zinc-blende AlAs [F-43m], (110) surface, 16.2 Å film by PBEsol+D3(BJ)-ATM -> ionization energy 5.36 eV; vs experiment: AlAs (F-43m): ionisation energy = 6 eV
TiNbRu$_{2}$ (1 1 0) surface [P4/mmm], 6.6 Å slab by DFT-LDA (remark: doubtful) -> density of states within about 0.2 eV of the Fermi level 0.804 states/eV per atom
PdNi$_{2}$ (11$\bar{2}$0) surface [P$\bar{3}$m1], 5.3 Å slab by DFT (PBE) -> mean distance to the nearest neighbour 2.437 Å, distance between the film's outermost nuclei 4.188 Å, shortest distance between two atoms 2.369 Å
TiMoN$_{2}$ (10$\bar{1}$0) surface [P$\bar{3}$m1], 4.9 Å slab by DFT (PBEsol) -> density of states within about 0.2 eV of the Fermi level 0.528 states/eV per atom
γ-copper iodide (1 1 0) surface, 14.8 Å slab by DFT (PBEsol) -> ionization energy 4.62 eV; vs experiment: CuI (F-43m): ionisation energy = 5.2 eV
InGaNAs (11$\bar{2}$0) surface [P3m1], 5.6 Å slab by DFT (PBE) -> ionization energy 4.80 eV
face-centered cubic gold (1 1 1) surface, 9.4 Å slab by DFT (PBEsol) -> density of states within about 0.2 eV of the Fermi level 0.311 states/eV per atom
W2CoB2 [Immm], (100) surface, 6.3 Å film by RPBE -> work function 4.35 eV
Al$_{2}$InGaTe$_{3}$Se (0 1 0) surface [Immm], 14.6 Å slab by DFT-LDA -> work function 4.47 eV
MgZn3O4 [P-43m] by DFT (PBE) -> theoretical band gap 1.37 eV; vs experiment: Mg0.25Zn0.75O (alloy, wurtzite, P63mc): band gap = 3.8 eV (film, 300 K, optical absorption)
beta-AuSe [C2/m], (010) surface, 7.5 Å film by r2SCAN meta-GGA (remark: doubtful: so small a gap may close between the k-points) -> theoretical band gap 0.02 eV; vs experiment: bulk AuSe (α, C2/m): band gap = 0.6 eV (bulk)
Sn3SSe5 [Cm], sheet, 1 layer by DFT-LDA (remark: doubtful) -> electron affinity 5.42 eV